When Be3Mn4Si3O12S (P-43n) is calculated with optB86b-vdW, the spin moment per Mn atom is 3.91 μ_B.
When perovskite RbMnF3 (Pm-3m) is calculated with revPBE+D3, the spin moment per Mn atom is 4.20 μ_B.
When Mn2BaSb2 (I4/mmm) is calculated with BLYP, the spin moment per Mn atom is 3.76 μ_B. As measured, it has an ordered moment of 3.83 μB (tetragonal ThCr2Si2-type, single crystal, for Mn, 6 K, single-crystal neutron diffraction).
We ran PBE0 on Mn2BiO5 (Pbam) and found that its spin moment per Mn atom is 3.27 μ_B.
We ran revPBE+D3 on Heusler Mn2VGa (Fm-3m) and found that its spin moment per Mn atom is 1.34 μ_B and its spin moment per V atom is 0.70 μ_B. Measurements on Mn2VGa (Fm-3m) find an ordered moment of -1.28 μB (for Mn, 295 K, neutron diffraction at room temperature) and an ordered moment of 0.71 μB (for V, 295 K, neutron diffraction at room temperature).
We ran SCAN on 2-MnP4 and found that its spin moment per Mn atom is 0.00 μ_B.
We ran revTPSS on MnGeAs2 (I-42d) and found that its spin moment per Mn atom is 3.82 μ_B.
We ran SCAN on rhodochrosite (MnCO3) (R-3c) and found that its spin moment per Mn atom is 4.25 μ_B. In the lab, it shows an ordered moment of 5 μB (calcite, for Mn).